Calculated properties

When Li$_{2}$Cl$_{3}$ (R$\bar{3}$c) is calculated with GGA-PBEsol, the volume per atom is 18 Å3/atom.

When hexagonal GST (P$\bar{3}$m1) ((0001) biaxial strain, ε = -2%) is calculated with TASK, the theoretical E$_{g}$ is 0.2 eV. Measurements on unstrained Ge2Sb2Te5 (hexagonal, P-3m1) find an optical gap of 0.5 eV.

We ran GW (G0W0 from PBE) on Al$_{2}$AsSb (Pmn2$_{1}$) (-1.5% [010] uniaxial strain) and found that its theoretical E$_{g}$ is 1.3 eV.

When Sn$_{3}$Ge$_{3}$As$_{8}$ (R3) is calculated with SevenNet-l3i5 (machine-learned potential), the lowest zone-centre optic mode frequency (negative when imaginary) is 21.67 cm^-1.

We ran RPBE on AgCuAu$_{2}$Sn$_{2}$ (Cmcm) ((001) biaxial strain, ε = +2.4%) and found that its volume per atom is 21 Å3/atom.

When niobium phosphide (I4$_{1}$md) is calculated with WC, the lowest zone-centre optic mode frequency (negative when imaginary) is 186.3 cm^-1.

We ran WC on Sr$_{2}$RuO$_{2}$S$_{2}$ (I4/mmm) ((110) biaxial strain, ε = +1.5%) and found that its net magnetization is 0.3 μ_B/atom.

We ran GGA-PBEsol on Ag$_{3}$Cu$_{3}$Sn$_{2}$ (Pm) ((100) biaxial strain, ε = +1%) and found that its density of electronic states g(E) within roughly 0.2 eV on either side of the Fermi level is 0.276 states/eV per atom, its E$_{strained}$ − E$_{unstrained}$ is 1.227 meV/atom and its avg. in-plane stress (+ = tension) is 1.240 GPa.

When PdNiSn$_{2}$ (P2$_{1}$/m) is calculated with r²SCAN, the density of electronic states g(E) within roughly 0.2 eV on either side of the Fermi level is 0.288 states/eV per atom.

We ran HSE on MnCdB$_{4}$H$_{16}$ (Cmm2) and found that its theoretical E$_{g}$ is 4.4 eV.

When Ba2HfTiO6 (P4/mmm) (at 8 GPa) is calculated with CHGNet 0.3.0 (machine-learned potential), the volume per atom is 13 Å3/atom.

When antifluorite magnesium stannide is calculated with GGA-PBEsol, the B$_{0}$ is 44 GPa. In the lab, Mg2Sn (Fm-3m) shows a bulk modulus of 41.3 GPa (single crystal, from measured single-crystal elastic constants).